Simulation summary

crystal; symmetry; system; theory; remark; result; expt.
CsPbFBr2; P4/mmm, #123; -; rev-vdW-DF2; -; computed direct band gap 1.974 eV; -
Au2O3Br; R-3m, #166; with the lattice vectors of Au2O3Cl; WC; doubtful; electronic density of states near the Fermi level (within about 0.4 eV) 0.772 states/eV per atom; -
SnSi2; P6/mmm, #191; -; PBE; doubtful: it includes the strain energy of another functional's geometry; energy relative to the P-3m1 phase 232.9 meV/atom; -
VNb2TaO8; P2/m, #10; -; PBEsol; -; V/N 11.3 Å³/atom; -
Ti2Ta2NbVC6; Amm2, #38; -1.5% uniaxial strain parallel to [001]; r2SCAN; -; computed band gap E_g 0.00 eV; -
Ir3Si; Pm-3m, #221; with the lattice vectors of Ni3Si; r2SCAN; -; "electronic density of states near the Fermi level (within about 0.2 eV) 0.651 states/eV per atom; average band velocity magnitude at E_F 4.078 10⁵ m/s"; -
yttrium monoaluminate (YAlO3); R-3c, #167; (0001)-plane biaxial strain: +1%; PBEsol; without LO-TO splitting; highest phonon wavenumber at q = 0 (without LO–TO splitting) 744 cm^-1; -
Ag2Cu2Al; I4mm; -2.4% biaxial strain in the (001) plane; PBEsol; -; V/N 14.1 Å³/atom; -
Ti3B2Si; P63/mmc, #194; -; PET-MAD-S 1.6 (machine-learned potential); without LO-TO splitting; highest phonon wavenumber at q = 0 (without LO–TO splitting) 603 cm^-1; -
MoSSe; -; two-dimensional crystal, ΔL/L_0 = +1.5% along the in-plane direction orthogonal to a shortest lattice vector, other dimensions clamped; PBE; doubtful; CBM depth below vacuum 4.55 eV; -
GaAlSbBi; Pmm2, #25; -; rSCAN; -; V/N 30.8 Å³/atom; -
ordered Hf0.5Zr0.25Ti0.25O2; Amm2, #38; -; mBJ; doubtful; effective mass of electrons 3.69 m₀; -
Pb2Si3CGe4; R3m, #160; -; PET-MAD-S 1.6 (machine-learned potential); -; enthalpy of formation 0.49 eV atom⁻¹; -
Cs4Au6S5; P31m, #157; +1.5% strain along [0001], no Poisson relaxation; PBEsol; without LO-TO splitting; highest phonon wavenumber at q = 0 (without LO–TO splitting) 355 cm^-1; -
ordered W0.75Mo0.25Se2; Imm2, #44; -; HSE06; -; computed direct band gap 1.736 eV; -
Ba4CoRe2O12; R-3m; -; PBE+U; -; V/N 14.2 Å³/atom; -
ordered InTe0.75S0.25; Cmmm, #65; (001)-plane biaxial strain: +1.6%; PET-MAD-S 1.6 (machine-learned potential); -; V/N 32.2 Å³/atom; -
GST-124 (GeSb2Te4); I-4m2, #119; -; LAK; -; enthalpy of formation 0.10 eV atom⁻¹; GeSb2Te4 (phase not stated): formation enthalpy = -92 kJ/mol, or -0.136 eV/atom
ordered Sn0.25Si0.75; P21/m, #11; with the lattice vectors of GeSi3; PBE; doubtful; electronic density of states near the Fermi level (within about 0.4 eV) 0.130 states/eV per atom; -
TaRu2Al; P4/mmm, #123; -; r2SCAN; -; V/N 14.6 Å³/atom; -
zinc-blende gallium monophosphide; F-43m, #216; -; LDA; -; "ν_H 0.245; Vickers hardness predicted by an empirical model 8.387 GPa; longitudinal wave speed c_L in a polycrystal 6.214 km s⁻¹; shear sound speed (polycrystalline) 3.610 km s⁻¹; Debye temperature Θ_D from the average sound velocity 442.2 K"; Poisson's ratio = 0.307 (zincblende), Knoop hardness = 9.45 GPa (25 g load, varies by ±1550 MPa with indenter orientation), longitudinal speed of sound = 6.33 km/s, transverse speed of sound = 3.75 km/s, Debye temperature = 446 K (sphalerite)
TiSSe; -; two-dimensional crystal, under an in-plane biaxial strain of +2.4%; PBEsol; -; electronic density of states near the Fermi level (within about 0.2 eV) 0.164 states/eV per atom; -
Zn6S2SeTe3; Cm, #8; -; LDA; -; directionally averaged hole effective mass (harmonic mean) 0.264 m₀; -
ordered HfSn0.5Ge0.5O4; Immm, #71; +2.4% uniaxial strain parallel to [100]; PBEsol; -; "strain energy 6.958 meV/atom; uniaxial stress (tension positive) 8.044 GPa"; -
Ge2Sb2S5; Cm, #8; +1.6% uniaxial strain parallel to [001]; r2SCAN; doubtful: the cells may differ in a second way, such as a distortion that only some of them made, so their differences needn't come from the stated change; V/N 24.1 Å³/atom; -
face-centered cubic platinum; -; -; PBEsol; -; "electronic density of states near the Fermi level (within about 0.2 eV) 1.798 states/eV per atom; average band velocity magnitude at E_F 4.258 10⁵ m/s; modulus of rigidity (Hill average) 65.34 GPa; Hill-averaged Young's modulus 182.1 GPa; single-crystal elastic constant C11 350.9 GPa; single-crystal elastic constant C12 251.4 GPa"; shear modulus = 64.1 GPa, Young's modulus = 170 GPa (fcc, 293 K), C11 = 346 GPa (single crystal), C12 = 251 GPa (cubic, single crystal, 298 K)
Au2SbAsO8; C2, #5; -; HSEsol; -; computed band gap E_g 3.39 eV; -
NiCu4; R-3m, #166; -; EAM (force field); -; "single-crystal elastic constant C44 48.44 GPa; ν_H 0.313; longitudinal wave speed c_L in a polycrystal 4.869 km s⁻¹; shear sound speed (polycrystalline) 2.538 km s⁻¹; Debye temperature Θ_D from the average sound velocity 373.1 K"; -
Sc2PCl; Fmmm, #69; pressurized to 9 GPa; AM05; -; electronic density of states near the Fermi level (within about 0.2 eV) 0.598 states/eV per atom; -
copper(I) gallium oxide (CuGaO2); P3m1, #156; pressurized to 2 GPa; PBE; -; volumetric strain -1.938 %; -
M'-YTaO4; P2/c; +0.8% biaxial strain in the (001) plane; PBEsol; -; V/N 12.2 Å³/atom; unstrained YTaO4 (P2/c): volume = 12.22 Å³/atom (diffraction)
BiVSe4; P21/m, #11; initial structure: P21; PBEsol; doubtful; effective mass of electrons 1.37 m₀; -